DFT results

r2SCAN+rVV10 gives a sheet of Bi2As2SeTe2S3 (remark: doubtful) an ionization potential of 5.57 eV.

rVV10 gives SnMgO2 in P4mm, No. 99 a crystal density of 4.012 g cm⁻³, an avg. NN distance rNN of 2.071 angstrom, a cell length a of 3.900 angstrom and a mean Mg-site bond distance (CN = 4) of 2.013 angstrom.

PBE gives CoFe3B4 in Pm, No. 6 (uniaxially strained by +3% along [010]) an average volume per atom of 8.0 Å³/atom.

HSE06@PBE gives MoWS2Se2 in P-6m2, No. 187 ((0001) in-plane biaxial strain of -3.6%, no out-of-plane cell relaxation) a theoretical energy band gap of 1.36 eV. In the lab, MoWS2Se2 (alloy, P63/mmc) shows an optical gap of 1.74 eV (nanostructure, UV-Vis absorbance).

PBEsol predicts that PrNi2B2C in I4/mmm (+2.4% biaxial strain in the (110) plane) has a theoretical energy band gap of 0.00 eV. Experimentally, unstrained PrNi2B2C (I4/mmm) has a band gap of 0 eV (metallic, no gap).

PBE gives Ag5CuSn2 in Pmm2 a cell length a of 4.816 angstrom, a unit cell dimension b of 5.949 angstrom, a unit-cell edge length c of 5.214 angstrom, a crystal density of 9.341 g cm⁻³ and an avg. NN distance rNN of 2.925 angstrom.

PBE predicts that La2Y2Al2O9 in P3m1 has a conduction-band effective mass of 0.67 m_0.

PBEsol gives SiGe2N4 in P2_1/m, No. 11 ((010) in-plane biaxial strain of +3%, no out-of-plane cell relaxation) (remark: doubtful) a direction-averaged hole mass mh (harmonic mean) of 4.180 m_0.

r2SCAN gives cobalt disilicide in Fm-3m, No. 225 (cell parameters taken from RuSi2) a net magnetization of 0.00 Bohr magnetons per atom.

GW (G₀W₀@PBE) predicts that HfZrO4 in P-4m2 (+3% biaxial strain in the (001) plane) has a theoretical smallest direct gap of 5.259 eV.

PBEsol predicts that Hg2TeS in Fmmm, No. 69 (P = 4 GPa) has an average volume per atom of 23.0 Å³/atom.

rev-vdW-DF2 predicts that GaBNP in P3m1, No. 156 (P = 6 GPa) has an average volume per atom of 12.1 Å³/atom.